Simulation summary

Crystal & Symmetry & Case & Method & Remark & Result & measured \\
\hline
WPt5Pd2 & Fmmm & - & MACE-MPA-0 (machine-learned potential) & - & ΔEf -0.19 eV/atom & - \\
Cs2TlAs & No. 38 & - & SevenNet-0 (machine-learned potential) & doubtful: it relaxed to a cell whose proportions differ from the given one's by over 8% & frequency of the lowest Γ-point optical mode (negative values denote imaginary frequencies) 26.59 1/cm & - \\
MnRhP & No. 189 & - & rMS-RPBEl & - & electronic density of states near the Fermi level (within about 0.2 eV) 0.403 states/eV per atom; spin polarisation near the Fermi level -56.42 %; largest local magnetic moment (spin contribution) 3.466 μB & - \\
LuTiZr6 & P-6m2 & - & MACE-MPA-0 (machine-learned potential) & - & elastic stiffness c44 36.61 GPa; ν_VRH 0.314; longitudinal sound velocity vl (polycrystalline) 4.406 km/s; polycrystalline transverse sound velocity 2.295 km/s; Debye temperature ΘD from the average sound velocity 268.9 K & - \\
RbCuSe & P63/mmc & - & HSE06 & - & calculated energy band gap 1.35 eV & - \\
Mo4V5CrCo2 & C2/m & - & PET-OMat-S (machine-learned potential) & - & G_Hill 56.04 GPa; Young's modulus (Voigt–Reuss–Hill average) 154.1 GPa; ν_VRH 0.375; longitudinal sound velocity vl (polycrystalline) 5.833 km/s; polycrystalline transverse sound velocity 2.609 km/s; Debye temperature ΘD from the average sound velocity 367.2 K & - \\
RhAgIr6 & No. 123 & - & PBEsol+DMFT & - & largest persistent d-electron local moment in the paramagnet 0.102 μB; largest instantaneous d-electron local moment 1.303 μB; quasiparticle mass enhancement factor m*/mb 1.019 & - \\
RbNaAuBr4 & Pmmm & - & PBEsol & - & ΔEf -1.10 eV/atom & - \\
MgZn3STe3 & R3m & - & PBEsol & - & B0 49 GPa & - \\
Ag2AlGaTe4 & No. 7 & - & r2SCAN & - & average volume per atom 30.7 Å³/atom & - \\
MgZrPdZn & No. 216 & - & PET-OMat-S (machine-learned potential) & - & G_Hill 40.97 GPa; Young's modulus (Voigt–Reuss–Hill average) 108.5 GPa; elastic stiffness c11 135.1 GPa; elastic stiffness c12 86.28 GPa; elastic stiffness c44 57.95 GPa; ν_VRH 0.324 & - \\
monoclinic CdSiO3 & - & +1% axial strain in the [010] direction & PBEsol & - & E_strain 0.621 meV/atom; uniaxial stress (tension positive) 1.573 GPa & - \\
Au3Hg4 & No. 139 & - & PET-OMat-S (machine-learned potential) & - & ΔEf 0.11 eV/atom & - \\
MoZrSeTe3 & No. 156 & - & optB86b-vdW & - & electronic density of states near the Fermi level (within about 0.4 eV) 0.374 states/eV per atom & - \\
Nb3PbO6 & No. 182 & - & MACE-MPA-0 (machine-learned potential) & - & G_Hill 53.93 GPa; Young's modulus (Voigt–Reuss–Hill average) 142.3 GPa; elastic stiffness c11 310.2 GPa; elastic stiffness c12 142.2 GPa; elastic stiffness c13 42.36 GPa; elastic stiffness c33 184.6 GPa & - \\
CsPH & No. 1 & - & HSE06 & - & calculated minimum vertical band gap 2.873 eV; G_Hill 3.41 GPa; Young's modulus (Voigt–Reuss–Hill average) 9.14 GPa; ν_VRH 0.338; longitudinal sound velocity vl (polycrystalline) 2.252 km/s; polycrystalline transverse sound velocity 1.114 km/s & - \\
Cs2TeAt6 & I4/m & on the lattice of Rb2TeAt6 & HSE06 & doubtful & orientationally averaged effective hole mass (harmonic average) 1.114 m0 & - \\
SrTl2As2 & R-3m & - & SevenNet-l3i5 (machine-learned potential) & - & average volume per atom 32.5 Å³/atom & - \\
MgCuZn2O4 & I-42m & - & r2SCAN & - & average volume per atom 11.8 Å³/atom & - \\
SrAg3 & No. 59 & - & PBEsol & - & average volume per atom 23.3 Å³/atom & - \\
AgNbO3 & No. 148 & - & LDA & - & average volume per atom 12.7 Å³/atom & AgNbO3 (Pbcm): volume 12.15 Å³/atom (292 K, diffraction) \\
SrSnO3 & No. 74 & +2.4% axial strain in the [010] direction & PBEsol & doubtful & orientationally averaged effective hole mass (harmonic average) 1.665 m0 & - \\
CaPtPd2 & No. 123 & - & PBEsol & - & ΔEf -0.50 eV/atom & - \\
BaGa2Se2Te2 & No. 66 & - & SCAN+rVV10 & - & orientationally averaged effective hole mass (harmonic average) 0.652 m0 & - \\
HfTi2VO8 & No. 21 & - & HSE06 & - & largest local magnetic moment (spin contribution) 0.951 μB & - \\
InAl7As7P & No. 8 & - & r2SCAN & - & min. Al–1NN distance 2.386 Å; longest Al–neighbour distance in the first coordination sphere 2.482 Å & - \\
Ga2Ti2O7 & No. 12 & - & HSE06 & - & Ga-site bond length averaged over the 6 nearest neighbours 2.044 Å & - \\
Ca4TiN4 & P-1 & -2% uniaxial strain along [001] & PBEsol & - & average volume per atom 15.3 Å³/atom & unstrained Ca4TiN4 (P-1): volume 15.77 Å³/atom (diffraction) \\
Cu3NbSe3Te & No. 160 & - & PBEsol & - & elastic stiffness c13 27.16 GPa; elastic stiffness c33 71.00 GPa; elastic stiffness c44 29.88 GPa; median of the energy distribution of optical transitions 3.658 eV; ν_VRH 0.238; longitudinal sound velocity vl (polycrystalline) 3.517 km/s & - \\
Sr2BaNbO6 & No. 12 & cell parameters taken from Sr2CaNbO6 & r2SCAN & - & electronic density of states near the Fermi level (within about 0.2 eV) 0.887 states/eV per atom & - \\
skippenite (Bi2Se2Te) & No. 166 & under biaxial strain of +1.5% in the (11-20) plane & HSE06+D3 & - & me* 0.15 m0 & - \\
Mg4S2SeTe & No. 121 & - & LDA & doubtful & orientationally averaged effective hole mass (harmonic average) 0.899 m0 & - \\